Computed values

1. ε-MoO3, -3% uniaxial deformation along [100]: r2SCAN+rVV10 lattice constant a 3.785 Å, lattice constant b 3.707 Å, lattice constant c 7.117 Å, density 4.920 g/cm³, mean distance to the nearest neighbour 1.763 Å, shortest distance from Mo to its first shell of neighbours 1.672 Å; vs lab value: MoO3 (P21/m): a = 3.954, b = 3.687, c = 7.095 Å (on the paper's own axes); unstrained MoO3 (molybdite, orthorhombic, Pnma): density 4.692 g/cm³ (294 K)
2. TiW2S2Se4 [P3m1], -1.2% uniaxial deformation along [11-20]: r2SCAN+D3(BJ) lattice constant a 3.306 Å, lattice constant c 19.54 Å, density 7.194 g/cm³, mean distance to the nearest neighbour 2.491 Å, shortest distance from S to its first shell of neighbours 2.421 Å, longest distance from S to its first shell of neighbours 2.430 Å
3. InBrF [C2/m]: rev-vdW-DF2 lattice constant a 10.29 Å, lattice constant b 3.872 Å, lattice constant c 7.730 Å, density 4.614 g/cm³, mean distance to the nearest neighbour 2.333 Å, β of the conventional cell 92.96 °
4. PdTi austenite, at a pressure of 2.5 GPa: DFT-r2SCAN lattice constant a 3.142 Å, density 8.258 g/cm³, mean distance to the nearest neighbour 2.721 Å, shortest distance from Ti to its first shell of neighbours 2.721 Å, longest distance from Ti to its first shell of neighbours 2.721 Å, change in volume -1.431 %; vs lab value: PdTi (Pm-3m) at ambient pressure: a = 3.18 Å (diffraction)
5. Al7Co2Mn2 [C2/m], (001) biaxial strain, ε = +1%: DFT-r2SCAN lattice constant a 6.282 Å, lattice constant b 7.786 Å, lattice constant c 6.404 Å, density 4.557 g/cm³, mean distance to the nearest neighbour 2.452 Å, shortest distance from Al to its first shell of neighbours 2.425 Å
6. tetragonal CHN [I4mm]: HSE06+D3 (remark: doubtful: two programs disagree under rVV10) lattice constant a 4.424 Å; vs lab value: a = 4.63, c = 4.34 Å (phase I (tetragonal, high-temperature), diffraction)
7. C7H4Cl2O [P21], (001) biaxial strain, ε = -3%: HSE06+D3 lattice constant a 3.785 Å, lattice constant b 14.45 Å, lattice constant c 6.459 Å, density 1.646 g/cm³, mean distance to the nearest neighbour 1.250 Å, shortest distance from H to its first shell of neighbours 1.081 Å; vs lab value: C7H4Cl2O (P21): a = 3.809, b = 14.889, c = 6.201 Å (single crystal, 120 K, single-crystal X-ray diffraction, on the paper's own axes)
8. PtNi2Ga [I-4m2]: DFT-r2SCAN lattice constant a 3.757 Å, lattice constant c 7.071 Å, density 12.72 g/cm³, mean distance to the nearest neighbour 2.579 Å, shortest distance from Ga to its first shell of neighbours 2.579 Å, longest distance from Ga to its first shell of neighbours 2.657 Å
9. CrTa11 [Cmmm], (100) biaxial strain, ε = +1.6%: DFT-r2SCAN lattice constant a 4.544 Å, lattice constant b 14.10 Å, lattice constant c 6.663 Å, density 15.89 g/cm³, mean distance to the nearest neighbour 2.797 Å, shortest distance from Cr to its first shell of neighbours 2.765 Å
10. TiAlO3 [Pnma], +1.5% uniaxial strain along [010]: DFT-r2SCAN lattice constant a 5.167 Å, lattice constant b 7.207 Å, lattice constant c 4.840 Å, density 4.527 g/cm³, mean distance to the nearest neighbour 1.916 Å, shortest distance from Ti to its first shell of neighbours 2.038 Å
11. Ti5Ir [P4/mmm]: DFT-PBEsol lattice constant a 3.016 Å, lattice constant c 10.46 Å, density 7.529 g/cm³, mean distance to the nearest neighbour 2.726 Å
12. TaHf3Se8 [P-3m1]: r2SCAN+rVV10 lattice constant a 3.689 Å, lattice constant c 24.88 Å, density 7.634 g/cm³, mean distance to the nearest neighbour 2.648 Å
13. MgAuY2 [Fm-3m], (111) biaxial strain, ε = +1%: DFT-r2SCAN lattice constant a 7.371 Å, density 6.619 g/cm³, mean distance to the nearest neighbour 3.152 Å, shortest distance from Au to its first shell of neighbours 3.146 Å, longest distance from Au to its first shell of neighbours 3.207 Å, strain normal to the (111) plane -0.640 %
14. Ni4Pt [I4/m], (001) biaxial strain, ε = +0.8%: DFT-PBEsol lattice constant a 5.689 Å, lattice constant c 3.541 Å, density 12.46 g/cm³, mean distance to the nearest neighbour 2.492 Å, shortest distance from Ni to its first shell of neighbours 2.480 Å, longest distance from Ni to its first shell of neighbours 2.579 Å
15. InGa2 [I4/mmm]: DFT-r2SCAN lattice constant a 3.382 Å, lattice constant c 10.97 Å, density 6.725 g/cm³, mean distance to the nearest neighbour 2.916 Å
16. TiNbRu2Co2 [Imm2], +1.5% biaxial strain in the (010) plane: DFT-r2SCAN lattice constant a 4.844 Å, lattice constant b 4.914 Å, lattice constant c 7.026 Å, density 9.149 g/cm³, mean distance to the nearest neighbour 2.570 Å, shortest distance from Ti to its first shell of neighbours 2.838 Å
17. Co3Rh2 [I4/mmm], at a pressure of 4 GPa: DFT-PBEsol lattice constant a 2.585 Å, lattice constant c 17.28 Å, density 11.00 g/cm³, mean distance to the nearest neighbour 2.469 Å, shortest distance from Rh to its first shell of neighbours 2.553 Å, longest distance from Rh to its first shell of neighbours 2.656 Å
18. RhTl2F6 [Fm-3m]: DFT-r2SCAN lattice constant a 8.467 Å, density 6.847 g/cm³, mean distance to the nearest neighbour 2.161 Å, shortest distance from Rh to its first shell of neighbours 1.922 Å, longest distance from Rh to its first shell of neighbours 1.922 Å
19. Sn4S3Te [Cmmm]: DFT-r2SCAN lattice constant a 8.403 Å, lattice constant b 11.92 Å, lattice constant c 4.222 Å, density 5.486 g/cm³, mean distance to the nearest neighbour 2.929 Å, shortest distance from Te to its first shell of neighbours 3.078 Å
20. TiZr2HfO8 [C222], (010) biaxial strain, ε = -1.5%: DFT-PBEsol lattice constant a 5.473 Å, lattice constant b 10.61 Å, lattice constant c 5.479 Å, density 5.604 g/cm³, mean distance to the nearest neighbour 1.988 Å, shortest distance from O to its first shell of neighbours 1.936 Å
21. BiSbP2Te6 [Cm], (100) biaxial strain, ε = -3%: r2SCAN+D3(BJ) lattice constant a 14.86 Å, lattice constant b 3.982 Å, lattice constant c 10.11 Å, density 6.470 g/cm³, mean distance to the nearest neighbour 2.743 Å, shortest distance from Te to its first shell of neighbours 2.537 Å
22. Cu2ScLuO2Se2 [P4mm]: DFT-r2SCAN lattice constant a 3.749 Å, lattice constant c 8.735 Å, density 7.263 g/cm³, mean distance to the nearest neighbour 2.311 Å, shortest distance from O to its first shell of neighbours 2.104 Å, longest distance from O to its first shell of neighbours 2.198 Å
23. AlIn4N4As [R3m], -2.4% uniaxial deformation along [0001]: DFT-r2SCAN lattice constant a 3.577 Å, lattice constant c 44.35 Å, density 6.255 g/cm³, mean distance to the nearest neighbour 2.120 Å, shortest distance from Al to its first shell of neighbours 1.850 Å, longest distance from Al to its first shell of neighbours 2.118 Å
24. InYb3C [Pm-3m], -0.5% uniaxial deformation along [111]: DFT-r2SCAN lattice constant a 4.973 Å, density 8.720 g/cm³, mean distance to the nearest neighbour 2.691 Å, shortest distance from Yb to its first shell of neighbours 2.487 Å, longest distance from Yb to its first shell of neighbours 2.487 Å, mean transverse strain 0.139 %
25. Pt4SnS7Se3 [P3m1], at a pressure of 6 GPa: r2SCAN+D3(BJ) lattice constant a 3.599 Å, lattice constant c 23.89 Å, density 8.428 g/cm³, mean distance to the nearest neighbour 2.436 Å, shortest distance from Se to its first shell of neighbours 2.460 Å, longest distance from Se to its first shell of neighbours 2.629 Å
26. Y2Si2O7 [P21/m], (001) biaxial strain, ε = +2%: DFT-r2SCAN lattice constant a 5.143 Å, lattice constant b 8.235 Å, lattice constant c 7.240 Å, density 3.957 g/cm³, mean distance to the nearest neighbour 1.729 Å, shortest distance from O to its first shell of neighbours 1.613 Å; vs lab value: Y2Si2O7 (P21/m): a = 5.036, b = 8.065, c = 7.327 Å (single crystal, single-crystal X-ray diffraction, on the paper's own axes); unstrained Y2Si2O7 (phase not stated): density 4.06 g/cm³
27. Ga3PdNi2Mg3 [P-6], +1% uniaxial deformation along [11-20]: DFT-r2SCAN lattice constant a 7.182 Å, lattice constant c 3.000 Å, density 6.230 g/cm³, mean distance to the nearest neighbour 2.584 Å, shortest distance from Ga to its first shell of neighbours 2.507 Å, longest distance from Ga to its first shell of neighbours 3.000 Å
28. NbTa3Zr2N2 [P4mm], (001) biaxial strain, ε = +0.8%: DFT-r2SCAN lattice constant a 3.348 Å, lattice constant c 11.08 Å, density 11.32 g/cm³, mean distance to the nearest neighbour 2.299 Å, shortest distance from Nb to its first shell of neighbours 2.808 Å, longest distance from Nb to its first shell of neighbours 2.883 Å
29. Ru2MnMg [R-3m]: DFT-PBEsol lattice constant a 4.230 Å, lattice constant c 10.33 Å, density 8.760 g/cm³, mean distance to the nearest neighbour 2.579 Å, shortest distance from Mg to its first shell of neighbours 2.587 Å, longest distance from Mg to its first shell of neighbours 2.588 Å
30. Fe6AlSi [R-3m]: DFT-r2SCAN lattice constant a 4.040 Å, lattice constant c 19.65 Å, density 6.999 g/cm³, mean distance to the nearest neighbour 2.428 Å
31. Na2CsP [R3m]: DFT-HSE06 lattice constant a 4.986 Å, lattice constant c 19.45 Å, density 2.498 g/cm³, mean distance to the nearest neighbour 3.041 Å
32. In2ScS4 [Imma]: DFT-r2SCAN lattice constant a 7.654 Å, lattice constant b 7.734 Å, lattice constant c 11.05 Å, density 4.089 g/cm³, mean distance to the nearest neighbour 2.571 Å